Calculated properties

Au2YGe2 (space group I4/mmm, tetragonal), at 9 GPa; HSE; density of states within about 0.2 eV of the Fermi energy: 0.165 states/eV per atom
GaScSb2S6 (space group Pm, monoclinic); r²SCAN (remark: doubtful: it relaxed to a cell whose proportions differ from the given one's by over 8%); bulk modulus B: 21 GPa
CsSbO2 (space group C2/c, monoclinic); r²SCAN; GH: 12.83 GPa; VRH-averaged elastic modulus E: 32.89 GPa; Poisson's ratio νH in the Hill approximation: 0.282; longitudinal wave speed cL in a polycrystal: 2.923 km/s; polycrystalline transverse sound velocity: 1.611 km/s
PdIn7Au4 (space group P-43m, cubic); r²SCAN; a: 6.497 Å; mass density: 10.28 g/cm³; mean nearest-neighbour distance: 2.811 Å
LiNO3 (space group R32, rhombohedral); RPA@r2SCAN (remark: doubtful: it includes the strain energy of another functional's geometry); E_f: -0.9 eV/atom; vs measured: LiNO3 (R-3c): formation enthalpy = -482 kJ/mol, or -0.999 eV/atom (298 K)
Si2CN4 (space group Aea2, orthorhombic), uniaxial strain ∥ [100]: -1.2%; GGA-PBEsol; calculated bandgap: 4.3 eV
Pb5SrS6 (space group C2/m, monoclinic); GGA-PBEsol; polycrystalline transverse sound velocity: 2.118 km/s; θD from elastic constants: 237.1 K
AgSrO2 (space group C2/m, monoclinic), uniaxial strain ∥ [001]: -1.2%; r²SCAN; distance from Ag to its farthest first-shell neighbor: 2.089 Å; mean lateral strain ε_lat: 0.322 %
W2P (space group I4/mcm, tetragonal); GGA-PBEsol; mass density: 15.79 g/cm³; mean nearest-neighbour distance: 2.482 Å; a: 5.705 Å; length of lattice vector c: 5.152 Å; ⟨dNN⟩ (P site, 10-fold coordination): 2.501 Å
CrB-type CaSi, uniaxial strain ∥ [100]: -3%; TPSS; atomic volume: 23 Å³/atom; vs measured: unstrained CaSi (Cmcm): volume = 24.22 Å³/atom (diffraction)
WMo2Hf3N6 (space group R32, rhombohedral); r2SCAN+SOC; atomic volume: 13 Å³/atom
InS (space group Pnnm), -1% biaxial strain in the (100) plane; optB88-vdW; atomic volume: 25 Å³/atom; vs measured: unstrained InS (Pnnm): volume = 23.29 Å³/atom (diffraction)
ordered Ag2PtIn0.5Al0.5 (space group P-6m2, hexagonal); r²SCAN; mass density: 10.94 g/cm³; mean nearest-neighbour distance: 2.683 Å; a: 4.460 Å; length of lattice vector c: 8.489 Å; ⟨dNN⟩ (Ag site, 11-fold coordination): 2.920 Å
Zn4Cd2SeS5 (space group P1, triclinic); SevenNet-l3i5+D3(BJ) (machine-learned potential); atomic volume: 22 Å³/atom
Co2MgP2 (space group I4/mmm, tetragonal); GGA-PBEsol; density of states within about 0.2 eV of the Fermi energy: 0.504 states/eV per atom; GH: 75.86 GPa; VRH-averaged elastic modulus E: 197.7 GPa; c11: 273.1 GPa; c12: 99.88 GPa; c13: 112.0 GPa
GaPd2LaMg (space group I-4m2, tetragonal); LDA; E_f: -0.7 eV/atom
BiAgSTe (space group R3m, rhombohedral); LDA; atomic volume: 24 Å³/atom
BeSe (space group P-3m1, trigonal); r2SCAN+D3(BJ); E_f: -0.8 eV/atom
WAlN2 (space group P3m1); PET-MAD-S 1.6 (machine-learned potential); E_f: -0.8 eV/atom
BaCaAg2Te2F2 (space group P4mm); r²SCAN; conduction-band effective mass: 0.27 m₀
IrSbP (space group P2_1/c, monoclinic); PET-OMat-S (machine-learned potential); E_f: -0.6 eV/atom
Nb3TiC2P2 (space group P3m1, trigonal); BEEF-vdW; density of states within about 0.2 eV of the Fermi energy: 0.276 states/eV per atom
CrB2 (space group R-3m, rhombohedral), keeping the MoB2 lattice; r2SCAN-L; density of states within about 0.2 eV of the Fermi energy: 0.558 states/eV per atom
BiLi4RbCsSb (space group Pmm2, orthorhombic); GGA-PBEsol (remark: doubtful); hole effective mass mh* harmonically averaged over directions: 0.256 m₀